[PBEsol] TaWMoN3 (P3m1), Hf substituting for W, 1 in 4: unit-cell parameter a = 2.896 angstrom, unit cell dimension c = 8.544 angstrom, mean distance between the dopant and its 6 nearest neighbours = 2.220 angstrom, volume change per atom = 0.988 %
[MACE-MPA-0 (machine-learned potential)] WZ aluminium arsenide, neutral interstitial Al, 36-site supercell, μ_Al at the Al-rich limit: defect formation energy = 1.69 eV
[LDA] ThCr2Si2-type LaPd2As2, (100) surface, film 12.7 angstroms in thickness: calculated E_gap = 0.00 eV; vs lab value: bulk LaPd2As2 (ThCr2Si2 type, collapsed tetragonal, I4/mmm): band gap = 0 eV (a metal, no gap)
[PBE] ZrTiO4 (Pc), (010) surface, 15.0 Å film: calculated E_gap = 2.86 eV; vs lab value: bulk ZrTiO4 (alloy, Pbcn): band gap = 3.65 eV (diffuse reflectance at room temperature)
[SCAN] layered hexagonal aluminium nitride (P63/mmc, hexagonal) (remark: doubtful: it includes the strain energy of another functional's geometry): ΔEf = -1.52 eV per atom; vs lab value: AlN (P63mc): formation enthalpy = -318 kJ/mol, or -1.65 eV/atom (298 K, Kubaschewski thermochemical tables)
[PBEsol] LuNi2B2C (I4/mmm), N substituting for B, 10% N (remark: doubtful: the average over energy may be far from the value at the Fermi level itself, and can even change the other way): N(E) within ~0.4 eV of EF = 0.421 states/eV per atom
[PET-OMat-S (machine-learned potential)] BiSbSe3 (Pnma), (100) surface, 11.6 Å film: E_surf = 0.03 J/m^2
[PBE] CaF2-type cobalt disilicide, (111) surface, film 9.3 angstroms in thickness: avg. NN distance rNN = 2.306 angstrom, extent of the slab's atomic coordinates along the surface normal = 7.638 angstrom, shortest interatomic distance = 2.291 angstrom
[HSE06@PBE] MgCdSTe (P3m1, trigonal): calculated direct gap Eg,dir = 1.398 eV
[PBE+D3(BJ)] SnPtS2Se2 (Pm, monoclinic), isolated sheet, layer count 3: avg. NN distance rNN = 2.479 angstrom, thickness excluding van der Waals radii = 13.72 angstrom, avg. interlayer spacing = 5.397 angstrom
[PBEsol] CsCl-type LiAg (Pm-3m), (110) surface, 4.4 Å film: E_surf = 0.72 J/m^2
[LDA] wurtzite gallium(III) antimonide, (10-10) surface, film 3.7 angstroms in thickness: electron affinity (EA) = 3.90 eV; vs lab value: GaSb (cubic, F-43m): electron affinity = 4.06 eV (300 K)
[PW91] NbS2, neutral Nb vacancy in a sheet, 36-atom cell (remark: doubtful): N(E) within ~0.4 eV of EF = 0.670 states/eV per atom
[r2SCAN] monoclinic zirconium(IV) oxide, (010) surface, film 10.5 angstroms in thickness: calculated direct gap Eg,dir = 2.486 eV; vs lab value: bulk ZrO2 (monoclinic, P21/c): smallest direct gap = 5.3 eV (electron energy loss spectroscopy)
[PBEsol] CuInSe2 (copper indium selenide) (R3m, rhombohedral): N(E) within ~0.4 eV of EF = 0.151 states/eV per atom
[optB88-vdW] ScAg2 (I4/mmm, tetragonal), (001) surface, film 17.9 angstroms in thickness: work function = 4.34 eV
[PBE] SnGe (R-3m, rhombohedral), Sn-site Ga, 1/14 substitution: N(E) within ~0.4 eV of EF = 0.148 states/eV per atom
[PBEsol] HfSSe (P-3m1, trigonal), isolated sheet, 1L (remark: doubtful): VBM depth below vacuum = 6.02 eV
[r2SCAN] GaAlN2 (Cm, monoclinic), neutral vacant Al site (site 3 of 3), 24 atoms/cell: largest atomic spin magnetic moment = 0.273 Bohr magnetons
[HSE06+D3(BJ)] LaSO (Cmce, orthorhombic), (110) surface, film 10.7 angstroms in thickness: calculated direct gap Eg,dir = 2.856 eV
[PBEsol] monoclinic GaAlO3 (C2/m), neutral Al-on-Ga antisite, 30-atom cell, from the pure elements: defect formation energy = -2.88 eV
[PET-OMat-S (machine-learned potential)] TaNbAsP (Imm2): bulk modulus K = 181 GPa
[r2SCAN] TiHfCN (R3m, rhombohedral), neutral interstitial O, 28 atoms/cell: maximum change in position of a host atom = 0.305 angstrom
[MACE-MPA-0 (machine-learned potential)] BaSrBi5Sb (P4/mmm, tetragonal): bulk modulus K = 43 GPa